{"compound": "cubic SrTiO3", "space_group": "Pm-3m", "system": "-1.2% biaxial strain in the (111) plane", "method": "optB88-vdW", "volume [Å³/atom]": 12, "observed": "unstrained SrTiO3 (Pm-3m): volume = 11.91 Å³/atom (diffraction)"}
{"compound": "C₂F₆Hg₂O₆S₂", "space_group": "P-1", "system": "under 1.5 GPa pressure", "method": "rVV10", "volume [Å³/atom]": 14, "observed": "C2F6Hg2O6S2 (P-1) at ambient pressure: volume = 15.53 Å³/atom (diffraction)"}
{"compound": "Zr₄Ti₄CuAg₃", "space_group": "Cm", "method": "PET-OMat-S (machine-learned potential)", "volume [Å³/atom]": 19}
{"compound": "BaLuP₂O₈", "space_group": "P-3m1", "system": "(0001) in-plane biaxial strain of -2%", "method": "DFT (PBEsol)", "volume [Å³/atom]": 15}